First-principles data

## NbNi3 [#59]
vdW-DF3-opt2 results
V/N: 12.1 Å^3/atom
experiment: volume 12.32 Å³/atom (diffraction)

## hafnium germanate [#88]
PBE+D3 results
elastic stiffness constant C33: 317 GPa
elastic stiffness constant C44: 74.5 GPa
elastic stiffness constant C66: 97.7 GPa

## AuCu3-type YPt3
r2SCAN+D4 results
cell parameter a: 4.084 Å
experiment: a = 4.076 Å

## L12 Cu3Au [Pm-3m]
hybrid DFT (HSE06) results
Debye temp.: 266 K
experiment: Debye temperature 285 K (calorimetric, low-temperature limit)